First-principles data

La2 Rh1 Sc1 Zn2 [I4/mmm] / DFT-HSE06 / heat of formation -0.47 eV per atom
Cd1 Ga2 O4 [P-42m] / DFT-HSE06 / calculated lowest direct band-gap energy E_dir 3.141 eV; vs experimental value: Cd1 Ga2 O4 (Fd-3m): band gap = 3.5 eV (powder, diffuse reflectance)
In2 P1 S6 Sb1 [Pmn2_1] / DFT-PBEsol / average electron effective mass 0.43 mₑ
Au5 Co1 [Cmmm] / DFT-r2SCAN (remark: not the ground state) / net spin moment 0.33 μ_B/atom
In5 Ni4 Sn3 [P-43m] / PBEsol+DMFT / largest lasting magnetic moment of any d shell in the paramagnetic regime 0.030 Bohr magnetons / largest instantaneous d-electron local moment 0.948 Bohr magnetons / quasi-particle mass in units of the bare band mass 1.119
TiNbC [R-3m] / DFT-PBEsol / c-axis resistivity scaling figure of merit (ρ0λ) 19.00 10⁻¹⁶ Ω m²
Ca1 P1 Pt1 [P-6m2] / DFT-r2SCAN / ρλ perpendicular to the c-axis 10.15 10⁻¹⁶ Ω m² / c-axis resistivity scaling figure of merit (ρ0λ) 39.41 10⁻¹⁶ Ω m²
Al1 Ga1 La2 O6 [R-3] / DFT-HSE06 / calculated band gap 5.89 eV
At2 H4 Li5 Rb1 [C222] / DFT-HSE06 / heat of formation -0.61 eV per atom
S5 Se1 Sn4 [Pm] / r2SCAN+D3(BJ) / cell volume per atom 23.6 Å^3/atom
wurtz-stannite Cu2CdSiSe4, +2% uniaxial strain along [100], other dimensions held / PET-OMat-S (machine-learned potential) / strain energy Es 2.598 meV atom⁻¹ / longitudinal stress in uniaxial tension (+) or compression (−) 1.784 GPa
Ag1 La1 Lu4 S8 [R3m] / PET-OMat-S (machine-learned potential) (remark: without LO-TO splitting) / maximum zone-center phonon frequency (no LO-TO splitting) 337 cm^-1
As1 Ga1 In1 P1 [P222_1] / r2SCAN0 / calculated band gap 1.96 eV
PdIn [Pm-3m], +1% biaxial strain in the (111) plane / DFT-PBEsol (remark: without LO-TO splitting) / maximum zone-center phonon frequency (no LO-TO splitting) 154 cm^-1
Al4 Nb3 Ta1 V4 [Pmm2] / SevenNet-0 (machine-learned potential) (remark: doubtful: it relaxed to a cell whose proportions differ from the given one's by over 8%) / bulk modulus B0 142 GPa
Al1 Lu1 O6 Y2 [R-3], +2% biaxial strain in the (10-10) plane, other dimensions held / DFT-r2SCAN / ε(0) 18.1